DFT results

GaInNa2S4 in I-4, tetragonal
functional: r²SCAN+rVV10
density: 3.10 g/cc
crystal binding energy relative to isolated atoms: 3.62 eV atom⁻¹

SSeSn2 in Pmn2_1, orthorhombic
functional: r²SCAN with independent particles and vdW-DF3-opt2's gap, where absorption reaches 1 per μm
remark: by direct transitions alone, 0.40 eV above the indirect gap
optical absorption edge taken at α = 1 μm⁻¹: 0.98 eV

InNaSe2 in R-3m, rhombohedral
functional: r²SCAN+rVV10
volume per atom: 23.7 A^3/atom
experiment: volume = 23.79 Å³/atom (diffraction)

Cu2Nb8O21 in C2/m, monoclinic
functional: HSE06
calculated lowest direct bandgap: 2.15 eV